Computed values

Compound & Symmetry & System & Method & Remark & Result & lab value \\
\hline
Lu2Sn2O7 & Fd-3m & temperature: 300, mass of: Lu, mass: 40.0 & Boltzmann equation in r2SCAN, with Lu's mass set to 40 & - & relative coherence contribution to the lattice thermal conductivity at 300 K (BTE, r2SCAN, one element's mass changed) 19.39 %; r2SCAN BTE 4ph share of heat-carrying phonon scattering at T = 300 K with mass substitution on one element 15.7 %; Λ$_{50}$ at 300 K (phonon BTE, r2SCAN, mass of one element changed) 46.8 nm; lattice thermal conductivity along the a axis at 300 K from the Boltzmann transport equation in r2SCAN with the atomic mass of one element changed 3.87 W/(m·K); κ$_L$ along b at 300 K (r2SCAN, phonon BTE, modified mass for one element) 3.87 W/(m·K); c-axis lattice thermal conductivity at 300 K from the Boltzmann transport equation in r2SCAN with the atomic mass of one element altered 3.87 W/(m·K) & - \\
Rb3CuO2 & P41212 & - & r2SCAN+U & - & heat of formation -1.2 eV per atom & - \\
Sr$_8$PdN$_4$ & R$\bar{3}$m, no. 166 & - & r2SCAN with the coupling to phonons & - & linear specific heat coefficient γ$_{el}$ (r2SCAN, incl. any SOC correction) 8.66 mJ/(mol K²) & - \\
ScIn$_3$S$_6$ & R3, no. 146 & - & MPB, on r2SCAN+rVV10 with the gap of HSE06 & - & smallest distance between the centers of two waveguides for 1550 nm light 1397 nm & - \\
Nd$_6$TaO$_{12}$ & P$\bar{1}$, no. 2 & - & r2SCAN with the gap of HSE06, with independent particles & - & thin-film extinction coefficient (k) at λ = 193 nm 0.43; n (film, λ = 193 nm) 2.73 & - \\
Nb$_2$VCo$_3$ & P6$_3$/mmc, no. 194 & (0001) surface & r2SCAN & - & γ$_{surf}$ 2.8 J/m² & - \\
Bi$_2$OSe$_2$ & P4/nmm, no. 129 & temperature: 600, carriers: holes, doping: 19 & r2SCAN & - & p-type power factor anisotropy at 600 K (AMSET, best-axis peak over worst-axis value at the same doping) 142.9; maximum p-type thermoelectric figure of merit at 600 K (assumed κ$_L$) 0.60; hole deformation potential 2.9 eV; high-frequency dielectric constant used as input to AMSET 16.7 & - \\
Rh$_3$Al$_4$ & R$\bar{3}$m, no. 166 & - & r2SCAN+D4 & - & second-highest principal plasma energy divided by the highest 1; solar absorptance of a flat surface 39 %; reflectance difference between polarizations at 1064 nm 6 points & - \\
Sr$_2$CuCoN$_2$ & Pmmm, no. 47 & - & r2SCAN & - & net magnetization 0.0 μB per atom & - \\
CsLi$_2$BS$_3$ & Pnma, no. 62 & - & r2SCAN+rVV10 & - & modulus of rigidity 13 GPa; E-modulus 33 GPa & - \\
chalcopyrite ZnGeP2 & I-42d & temperature: 300 & PBEsol & - & lattice thermal conductivity κ$_l$ parallel to c at T = 300 K from Boltzmann transport calculations with the PBEsol functional 40.59 W/(m·K) & thermal conductivity = 36 W/(m K) (along c, 300 K) \\
K2NiF4-type CaNdAlO$_4$ & I4mm, no. 107 & (110) surface & r2SCAN & 4f levels left out & ionisation energy 6.1 eV & - \\
TiV$_2$O$_4$ & Imma, no. 74 & - & r2SCAN+U & - & maximum on-site magnetic moment 2.11 μ_B; spontaneous magnetization 0.00 T; FM stabilisation energy against the most favourable competing order -212.9 meV per magnetic atom & - \\
Pr$_3$SbTe$_2$ & Immm, no. 71 & wavelength: 633, thickness: 10 & PBEsol & - & plasma energy (minimum over polarisation directions) 4.45 eV; second-highest principal plasma energy divided by the highest 0.94; reflectivity R(λ = 633 nm) 28 %; plasmonic quality factor −ε$_1$/ε$_2$ at 633 nm 0.00; L* 63; a* (redness/greenness) -3 & - \\
Nb$_2$NiSi$_2$ & Immm, no. 71 & - & r2SCAN & - & average volume per atom 14 Å³/atom & - \\
Cd3TeO6 & P21/c & - & r2SCAN & - & bulk elastic modulus 145 GPa & - \\
Ca$_2$InGe$_2$ & P4/mbm, no. 127 & - & r2SCAN, from the Fermi surface & - & average Drude plasma frequency 3.76 eV & - \\
potassium metatitanate & Cmcm, no. 63 & - & r2SCAN & - & heat of formation -2.7 eV per atom & formation enthalpy = -1610 kJ/mol \\
Rh$_2$MoO$_6$ & P4$_2$/mnm, no. 136 & - & r2SCAN & - & daylight transmittance at a film thickness of 10 nm 39 %; plasmonic quality factor −ε$_1$/ε$_2$ at 633 nm 0.00; reflectivity R(λ = 633 nm) 49 %; reflectance difference between polarizations at 633 nm 4 points; CIELAB a* − b* -7.6 & - \\
Al$_3$AsSe$_3$ & Cm, no. 8 & - & r2SCAN & - & maximum directional lattice thermal conductivity at 300 K from the Boltzmann transport equation with r2SCAN 17.23 W/(m·K) & - \\
Bi$_2$Sb$_2$Te$_3$Se$_3$ & R3m, no. 160 & temperature: 600, bands: hse06 & Boltzmann transport at a constant relaxation time (r2SCAN's bands fitted to HSE06's, with spin-orbit coupling) & - & thermopower of the undoped material at 600 K 139 μV/K & - \\
Ba2Ag2Sn & Immm & spin-orbit: if heavy & the Boltzmann equation for a metal (on r2SCAN's electron-phonon coupling, with PBEsol's spin-orbit correction) & - & resistivity due to phonon scattering at 300 K, calculated with the r2SCAN functional and any correction for spin-orbit interaction 52.73 μΩ cm; lowest principal resistivity ρ$_{min}$ at 300 K (phonon scattering only) 30.11 μΩ cm; ratio of the resistivity along the least conductive direction to that along the most conductive 3.31; electron λ$_{mfp}$ (300 K, r2SCAN, any SOC correction applied) 13.4 nm; electron Drude lifetime τ$_D$ at T = 300 K from r2SCAN, with spin–orbit correction if any 21.5 fs; 300 K resistivity of 8-nm-wide square nanowires from r2SCAN, corrected for spin-orbit interaction where applicable 50.0 μΩ cm & - \\
ZrSeS & P3m1, no. 156 & - & r2SCAN+rVV10 & - & maximum directional lattice thermal conductivity at 300 K from the Boltzmann transport equation with r2SCAN 12.56 W/(m·K) & - \\
Na$_4$NiSb$_2$O$_8$ & P2$_1$/c, no. 14 & - & r2SCAN+U & - & heat of formation -1.6 eV per atom & - \\
BiScSe$_2$ & R$\bar{3}$m, no. 166 & - & r2SCAN+rVV10 & - & heat of formation -1.2 eV per atom & - \\
WCo$_7$ & P$\bar{6}$m2, no. 187 & - & r2SCAN & - & heat of formation 0.2 eV per atom & - \\
Tl2SnTe5 & I4/mcm & - & r2SCAN+rVV10 & - & D$_{calc}$ 7.25 g/cm³; E$_{compound}$ − E$_{competing}$ phases -1 meV per atom; crystal binding energy relative to isolated atoms 2.82 eV per atom; density of states at the Fermi energy 0.02 per eV per atom & density = 7.54 g/cm³ (tetragonal, directly measured density) \\
Li$_2$CdSnS$_4$ & I$\bar{4}$, no. 82 & - & r2SCAN & - & net magnetization 0.0 μB per atom & - \\
Ag2GeTe3 & Cmc21 & (100) surface & r2SCAN+rVV10 & - & γ$_{surf}$ 0.3 J/m² & - \\
Rb$_3$Ag$_3$P$_2$ & R$\bar{3}$m, no. 166 & temperature: 600, doping: 19 & r2SCAN & - & Fermi surface complexity factor at an electron concentration of 10¹⁹ cm⁻³ and 600 K 2.1; n-type power factor anisotropy at 600 K (best-axis peak over worst-axis value at the same doping) 1.3; hole Fermi-surface complexity factor (carrier density 10¹⁹ cm⁻³, T = 600 K) 2.8; ratio of the maximum p-type power factor along the best axis to the worst-axis power factor at the same carrier concentration and 600 K 1.4 & - \\
LaHg$_2$ & P6/mmm, no. 191 & - & r2SCAN+D4 & - & heat of formation -0.6 eV per atom & - \\
Hf$_4$ON & P2$_1$/c, no. 14 & - & isotropic Eliashberg theory in r2SCAN & - & superconducting T$_c$ within the isotropic approximation to Eliashberg theory 0.4 K & - \\